Benchmark for InSb3F18 (P-3c1)

Volume
- calculated, r²SCAN: 14.16 Å³/atom
- calculated, r2SCAN+rVV10: 13.34 Å³/atom
- measured: 14.25 Å³/atom (200 K, diffraction)